Computed values

At the LDA level, In2Al2NAs3 (Pm) shows a volume of 20.6 Å3/atom.
According to GGA-PBEsol, MgZn$_2$O$_3$ (P3m1, No. 156) (biaxial ε$_∥$ = -2.4%, (0001) plane) has a volume of 11.6 Å3/atom.
According to MACE-MPA-0 (machine-learned potential), HfSi2N4 (P21/m) has a volume of 12.3 Å3/atom.
At the GGA-PBE level, Al$_4$SbPS$_3$ (P$\bar{6}$m2, No. 187) shows a volume of 21.1 Å3/atom.
At the PET-OMAD-S (machine-learned potential) level, PbCdS$_2$ (Cm, No. 8) shows a volume of 22.6 Å3/atom.
At the rigid-ion Morse (force field) level, MgSnSiO$_5$ (Amm2, No. 38) (+1.6% uniaxial strain parallel to [001]) shows a volume of 11.4 Å3/atom.
At the PBE+D3(BJ) level, SnMgO$_2$ (P4mm, No. 99) shows a volume of 17.2 Å3/atom.
At the r²SCAN level, B2NP (P3m1) (+2% uniaxial strain along [0001]) shows a volume of 8.9 Å3/atom.
According to rev-vdW-DF2, LiAuMoCl$_6$ (R3, No. 146) has a volume of 22.4 Å3/atom.
According to GFN1-xTB (tight binding), Al5P4As (I-4) (-2.4% uniaxial strain along [001]) has a volume of 21.3 Å3/atom.
At the GGA-PBEsol level, CdGa$_2$SiO$_6$ (P$\bar{6}$m2, No. 187) shows a volume of 11.6 Å3/atom.
According to PET-MAD-S 1.6 (machine-learned potential), ordered CoP$_{0.5}$As$_{0.5}$ (Pmc2$_1$, No. 26) (biaxial ε$_∥$ = -2.4%, (001) plane) has a volume of 11.9 Å3/atom.
At the r²SCAN level, Ni4GeSi (P-6m2) shows a volume of 11.1 Å3/atom.
As measured, MgAu (Pm-3m) has a volume of 17.48 Å³/atom (diffraction). At the r2SCAN+D4 level, CsCl-type MgAu shows a volume of 17.2 Å3/atom.
At the PBE+D3(BJ) level, HfSeTe (C2/m, No. 12) (-1% uniaxial strain parallel to [010]) shows a volume of 26.6 Å3/atom.
According to GGA-PBE, ordered NiGe$_{0.5}$Si$_{0.5}$ (P2$_1$/m, No. 11) has a volume of 13.0 Å3/atom.
At the GGA-PBE level, NaSr2LaTi4O12 (P-42m) (+0.8% biaxial strain in the (001) plane) shows a volume of 12.1 Å3/atom.
At the r²SCAN level, Ta3BiN4O4 (Cm) shows a volume of 14.2 Å3/atom.
At the GGA-PBE level, Cs2KInI6 (Fm-3m) shows a volume of 48.2 Å3/atom.
At the GGA-PBEsol level, ordered Ba$_{0.5}$Sr$_{0.5}$ZrO$_3$ (P4/mmm, No. 123) (biaxial ε$_∥$ = +3%, (001) plane) shows a volume of 15.1 Å3/atom.
According to GGA-PBEsol, MgPtAgGa (F$\bar{4}$3m, No. 216) (at 8 GPa) has a volume of 15.0 Å3/atom.
At the PET-OMat-S+D3(BJ) (machine-learned potential) level, ScInSiGeO$_7$ (P1, No. 1) shows a volume of 12.4 Å3/atom.
Experiment gives PdS2 (Pbca) a volume of 18.99 Å³/atom (diffraction). According to GGA-PBEsol, cubic palladium disulfide has a volume of 16.7 Å3/atom.
In experiments on GeSe (Pnma), the volume is 22.91 Å³/atom (diffraction). According to GGA-PBEsol, rock-salt germanium(II) selenide has a volume of 21.5 Å3/atom.
At the GGA-PBEsol level, GaAl3As4 (Cc) shows a volume of 22.9 Å3/atom.
When BaMgC2O6 (R-3m) is measured, the volume is 12.21 Å³/atom (diffraction). According to MACE-MPA-0 (machine-learned potential), norsethite BaMgC$_2$O$_6$ (R$\bar{3}$m, No. 166) (input symmetry: R32, No. 155) has a volume of 12.8 Å3/atom.
According to GGA-PBEsol, PtZn$_2$ (Fm$\bar{3}$m, No. 225) has a volume of 17.0 Å3/atom.
According to AM05, Pb2SSe (R-3m) has a volume of 27.7 Å3/atom.
At the GGA-PBEsol level, Zn$_6$S$_2$Se$_3$Te (Cm, No. 8) shows a volume of 22.1 Å3/atom.
According to GGA-PBE, NbWCN (P3m1, No. 156) (biaxial ε$_∥$ = +0.75%, (0001) plane) has a volume of 10.9 Å3/atom.
At the PET-OMAD-S (machine-learned potential) level, Y$_2$GeSiO$_7$ (C2/m, No. 12) (-1% uniaxial strain parallel to [100]) shows a volume of 13.5 Å3/atom.
According to LDA, Na$_2$LiScCl$_6$ (Fm$\bar{3}$m, No. 225) has a volume of 22.3 Å3/atom.